Q: What does PBEsol give for LiBGeO4 (space group I-4, No. 82) (+1.6% equibiaxial strain in (001))?
A: The electron effective mass is 0.58 m_e.

Measurements on SiO2 (P42/mnm) find a volume of 7.77 Å³/atom (diffraction).
Q: What does PBEsol give for stishovite (SiO2)?
A: The atomic volume is 7.9 Å³ per atom.

Task: estimate the LDA result for CuAu-ordered InGaSb2 (remark: doubtful: it includes the strain energy of another functional's geometry).
Answer: enthalpy of mixing ΔH_mix from the F-43m end members GaSb and InSb 15.59 meV per atom

Measurements on AgCd (Pm-3m) at ambient pressure find a volume of 18.46 Å³/atom (diffraction).
Q: What does PBE give for AgCd (space group Pm-3m, No. 221) (pressure: 6 GPa)?
A: The atomic volume is 18.1 Å³ per atom.

Task: estimate the r²SCAN result for TaTiSi (space group P3m1, No. 156) (remark: without LO-TO splitting).
Answer: ω_max(Γ) 380 cm-1

Q: What does PBEsol give for TaRhAl2 (space group P4/mmm) (remark: without LO-TO splitting)?
A: The ω_max(Γ) is 362 cm-1.

When RbBr (Fm-3m) is measured, the volume is 40.65 Å³/atom (diffraction).
Task: estimate the PBE+D4 result for rock-salt RbBr (space group Fm-3m).
Answer: atomic volume 42.3 Å³ per atom

Task: estimate the PBE result for rock-salt HfC (space group Fm-3m, No. 225).
Answer: atomic volume 12.6 Å³ per atom

In experiments on Au (Fm-3m) at ambient pressure, the plasma energy is 9 eV (approximate, Drude plasma energy).
Q: What does r²SCAN give for Au (space group Fm-3m, No. 225) (pressure: 2 GPa)?
A: The D(E) averaged from about 0.2 eV below to about 0.2 eV above E_F is 0.268 states/eV per atom, the mean magnitude of the group velocity on the Fermi surface is 14.27 10⁵ m/s, the directionally averaged bare plasma frequency is 9.195 eV and the direction-averaged ρλ is 8.447 10⁻¹⁶ Ω m².

Task: estimate the PET-OMAD-S (machine-learned potential) result for Y4P3S (space group Pm-3m, No. 221).
Answer: v_t (polycrystal) 3.554 km/s and Debye temperature from elastic constants 421.9 K

In the lab, unstrained LiNbO2 (hexagonal, P63/mmc) shows a = 2.906, c = 10.447 Å (X-ray powder diffraction).
Q: What does PBEsol give for lithium niobite (LiNbO2) (-0.75% equibiaxial strain in (0001))?
A: The cell length a is 2.870 angstrom, the length of lattice vector c is 10.42 angstrom, the density is 5.894 g/cm^3, the average nearest-neighbor distance is 2.101 angstrom, the minimum first-shell coordination distance d_min of Nb is 2.120 angstrom and the first-shell Nb bond distance (max.) is 2.120 angstrom.

Task: estimate the PBEsol result for ScInAlN3 (space group P3m1).
Answer: Debye temperature from elastic constants 695.7 K

When unstrained Mg2Si (Fm-3m) is measured, the volume is 21.34 Å³/atom (diffraction).
Q: What does PBEsol give for Mg2Si (space group Fm-3m, No. 225) (-2.4% equibiaxial strain in (001))?
A: The atomic volume is 20.3 Å³ per atom.

Task: estimate the PBEsol result for TiTaW2 (space group P4mm, No. 99).
Answer: resistivity ρ at 300 K 17.1 uOhm cm

Q: What does r²SCAN give for Ti2NbCN2 (space group I4/mmm, No. 139)?
A: The (ρλ)_ab is 6.535 10⁻¹⁶ Ω m², the ρ_0 × λ (∥ c) is 18.61 10⁻¹⁶ Ω m², the Poisson's ratio (Voigt–Reuss–Hill average) is 0.221, the speed of sound (longitudinal, polycrystalline) is 9.562 km/s, the v_t (polycrystal) is 5.724 km/s and the Debye temperature from elastic constants is 871.2 K.

Task: estimate the PBEsol result for CuPt-type InGaP2.
Answer: cell length a 3.997 angstrom, length of lattice vector c 19.67 angstrom, density 4.513 g/cm^3 and average nearest-neighbor distance 2.402 angstrom